Computed values

Compound & Space group & Case & Method & Remark & Result & lab value \\
\hline
FeGaMgO$_{4}$ & Imma & start: r²SCAN & DFT (r2SCAN) & - & r²SCAN bandgap before the G₀W₀ correction 1.11 eV & - \\
As$_{3}$Ca$_{3}$Ga & Pnma & - & r²SCAN & - & E$_{form}$ -1.21 eV atom⁻¹ & - \\
B$_{2}$Li$_{2}$Se$_{5}$ & C2/c & - & r2SCAN+rVV10 & - & computed bandgap 1.93 eV & - \\
BrFe$_{2}$Gd$_{2}$ & P6$_{3}$/mmc & - & r²SCAN & the magnetic order is undecided & magnetization M 2.48 μB per atom & - \\
tetragonal spinel Cr$_{2}$CuO$_{4}$ & - & - & HSE06+D3 & - & average volume per atom 9.8 Å3/atom & volume 10.10 Å³/atom (293 K, diffraction) \\
Ca2P2S6 & P21/c & - & r²SCAN & - & mass density 2.50 g cm⁻³; decomposition energy (negative if stable) -126 meV atom⁻¹; cohesive energy of the solid 4.11 eV atom⁻¹ & - \\
Al$_{4}$BaO$_{7}$ & C2/c & - & r²SCAN & - & mass density 3.58 g cm⁻³; decomposition energy (negative if stable) 17 meV atom⁻¹; cohesive energy of the solid 6.33 eV atom⁻¹ & - \\
CuInTi$_{2}$ & I4/mmm & - & PBEsol & - & average volume per atom 16.1 Å3/atom & - \\
Hg$_{3}$STe$_{2}$(11$\bar{2}$0) & P3m1 & - & r2SCAN+rVV10 & - & IP 5.23 eV & - \\
CoCrLiO$_{4}$ & Imma & - & HSE06 & - & computed bandgap 2.05 eV & - \\
BiNaO$_{2}$ & C2/c & - & AFQMC on cohesion (with the RPA's size correction) & - & cohesive energy from auxiliary-field quantum Monte Carlo 3.76 eV atom⁻¹; relative correlation contribution to the cohesive energy 57.9 % & - \\
AgGdTe$_{2}$ & P$\bar{4}$2$_{1}$m & - & HSE06 & the magnetic order is undecided & magnetization M 0.00 μB per atom & - \\
rutile O$_{2}$Sn & - & - & HSE06 & - & computed E$_{g}$ (direct) 2.82 eV & band gap 3.6 eV (tetragonal) \\
HgInPSe & R3m & - & AFQMC on cohesion (against r2SCAN) & - & change in cohesive energy on going from DFT to auxiliary-field QMC 0.10 eV atom⁻¹ & - \\
C$_{3}$N$_{4}$Ti$_{8}$ & C2/m & - & r²SCAN & - & computed bandgap 0.00 eV & - \\
Lu2BeSi & P21/m & (100) surface & r²SCAN & - & surface formation energy 1.05 J/m^2 & - \\
B$_{6}$Cr$_{2}$Y & Immm & - & r²SCAN & - & largest atomic magnetic moment 0.96 μ_B; μ$_{0M}$ 0.00 T; magnitude of the spin polarization at the Fermi level 0.00 %; min(E$_{non}$-FM) − E$_{FM}$ -19 meV per magnetic atom & - \\
H$_{6}$MgNi$_{3}$ & R3 & - & r²SCAN & - & E$_{form}$ -0.10 eV atom⁻¹ & - \\
Fe$_{3}$Rh & P4/mmm & - & r²SCAN & - & mass density 8.93 g cm⁻³; decomposition energy (negative if stable) -13 meV atom⁻¹; cohesive energy of the solid 5.02 eV atom⁻¹; electronic DOS g(E$_{F}$) 0.32 per eV per atom & - \\
CsCl-type GaIr & - & - & r²SCAN & - & mass density 15.69 g cm⁻³; decomposition energy (negative if stable) 11 meV atom⁻¹; cohesive energy of the solid 5.41 eV atom⁻¹; electronic DOS g(E$_{F}$) 0.26 per eV per atom & - \\
chalcopyrite BeSiN2 & I-42d & - & r²SCAN & - & shear modulus 188 GPa; Young's modulus E 447 GPa & - \\
BaMnF5 & P212121 & - & r2SCAN+U & - & E$_{form}$ -3.45 eV atom⁻¹ & - \\
Hf2Ti3Ga4 & P21/c & - & PBEsol+DMFT at 600 K with a fixed double counting & - & smaller of the magnetic-ion shares of the valence and conduction band edge states in DMFT, taken as 0 when no gap exists or a wide band sets it 0.00 % & - \\
C$_{2}$GaNb$_{4}$ & P6$_{3}$/mmc & - & r²SCAN & - & magnetization M 0.00 μB per atom & - \\